## BiSbSeTe2, sheet
DFT-r2SCAN results
electron affinity: 4.32 eV

## ordered Ge0.0625Si0.9375 [Amm2, no. 38]
DFT-PBEsol results
hole mass (harmonic mean over directions): 0.211 m_e

## spinel GeFe2O4
revPBE results
net magnetic moment: 1.14 μB/atom

## ordered Ti0.5Zr0.5O2 [Pmmn, no. 59]
DFT-PBEsol results
remark: doubtful: it includes the strain energy of another functional's geometry
formation energy: -3.21 eV/atom
expt.: ZrTiO4 (Pbcn): formation enthalpy -2024.1 kJ/mol (298 K)

## hexagonal-diamond germanium [P6_3/mmc, no. 194], (0001)-plane biaxial strain: +0.75%
GFN1-xTB (tight binding) results
volume: 24.6 Å³/atom
expt.: unstrained Ge (Fd-3m): volume 22.64 Å³/atom (298 K, diffraction)

## AlB2-type erbium disilicide, (0001)-plane biaxial strain: -1%
DFT-r2SCAN results
net magnetic moment: 0.92 μB/atom

## Ca2WMoO8 [C2], +1% biaxial strain in the (010) plane
DFT-PBE results
volume: 14.3 Å³/atom

## Y3In3AlGaN8 [Cm, no. 8], -1.2% [001] uniaxial strain
DFT (LDA) results
volume: 12.0 Å³/atom

## Pb2HfSnO6 (lead hafnium tin oxide) [I4/m, no. 87]
HSE06@PBE results
calculated band gap: 3.45 eV

## ScTaO2 (scandium tantalum oxide) [Pnnm, no. 58], (100)-plane biaxial strain: +1%
MACE-MPA-0 (machine-learned potential) results
remark: doubtful: it relaxed to a cell whose proportions differ from the given one's by over 8%
volume: 11.6 Å³/atom

## SnGeSi4N8 [Pm, no. 6], (001)-plane biaxial strain: -1.5%
GFN1-xTB (tight binding) results
mean electron effective mass: 1.49 m_e

## Pb2TiMnO6 [Fm-3m]
PBEsol+U results
remark: not the ground state
net magnetic moment: 0.30 μB/atom

## Ga5AlNSb5 [Cm, no. 8]
LAK results
calculated band gap: 0.00 eV

## cubic lanthanum cobalt oxide [Pm-3m, no. 221], under 5 GPa
DFT-PBEsol results
remark: doubtful
largest spin moment on one atom: 1.346 μB

## Pb2ZrSnO6 (lead zirconium tin oxide) [Amm2, no. 38]
DFT-r2SCAN results
hole mass (harmonic mean over directions): 0.676 m_e

## ordered W0.2Mo0.8S2 [Cm, no. 8], (100)-plane biaxial strain: +3%
GFN1-xTB (tight binding) results
remark: doubtful
mean electron effective mass: 0.74 m_e

## CrPd3Co2O6 [C2/m], +0.75% biaxial strain in the (001) plane
DFT-PBEsol results
density of states within about 0.4 eV of the Fermi level: 0.366 states/eV per atom
spin polarisation near the Fermi level: 16.43 %
largest spin moment on one atom: 2.176 μB
energy relative to the unstrained cell: 1.220 meV/atom
mean in-plane stress, positive in tension: 2.457 GPa

## WSSe [P-3m1, no. 164], (0001)-plane biaxial strain: -1%
GFN1-xTB (tight binding) results
volume: 17.6 Å³/atom

## HfNbN2 [P-6m2], +1.5% biaxial strain in the (0001) plane, other dimensions held
PET-OMat-S (machine-learned potential) results
energy relative to the unstrained cell: 10.37 meV/atom
mean in-plane stress, positive in tension: 9.489 GPa

## cubic trilithium bismuthide, (001)-plane biaxial strain: +2.4%
DFT-PBEsol results
lowest optical phonon at the zone centre (negative if imaginary): 150.4 cm⁻¹

## RuNi3Si8 (ruthenium nickel silicide) [P4/mmm, no. 123]
SevenNet-l3i5 (machine-learned potential) results
bulk modulus: 174 GPa

## Zn6S5Se [P3m1, no. 156], (0001)-plane biaxial strain: -1%
Stillinger-Weber (force field) results
energy relative to the unstrained cell: 1.507 meV/atom
mean in-plane stress, positive in tension: -1.218 GPa

## ordered GaSb0.75As0.25 [Cm, no. 8]
TASK results
remark: doubtful: the gap is so narrow that the bands may be crossed or inverted
calculated band gap: 0.10 eV
expt.: GaSb0.75As0.25 (alloy, F-43m): band gap 0.68 eV (polycrystal, 300 K, optical)

## ZrSnN2Cl2, 2D slab, +2% in-plane biaxial strain
DFT-PBEsol results
mean distance to the nearest neighbour: 2.322 Å
height between the outermost atoms: 6.311 Å
shortest distance from N to its first shell of neighbours: 2.118 Å
longest distance from N to its first shell of neighbours: 2.267 Å

## Zn3Bi2 intermetallic [Pn-3m, no. 224]
DFT-PBEsol results
volume: 26.7 Å³/atom

## CoFePdNi5 intermetallic [P4/mmm, no. 123]
MACE-MPA-0 (machine-learned potential) results
formation energy: -0.01 eV/atom

## ZrIr4Ag intermetallic [F-43m, no. 216]
DFT (LDA) results
formation energy: -0.21 eV/atom

## layered perovskite Sr2RuO4 [I4/mmm]
DFT-r2SCAN results
density of states within about 0.2 eV of the Fermi level: 0.200 states/eV per atom
spin polarisation near the Fermi level: -88.16 %
largest spin moment on one atom: 1.441 μB

## PdPtNi6 intermetallic [Pmm2, no. 25], spin-restricted
DFT (LDA) results
calculated band gap: 0.00 eV

## CdHgSTe [Pmm2, no. 25]
PET-OMAD-S (machine-learned potential) results
remark: without LO-TO splitting
highest zone-center phonon frequency: 238 cm-1

## spinel ZnIn2O4 [Fd-3m], +1% biaxial strain in the (001) plane
HSE06@PBE results
calculated smallest direct gap: 2.579 eV

## boron nitride, 2D slab, +0.8% in-plane biaxial strain
DFT-HSE06 results
ionization energy: 6.59 eV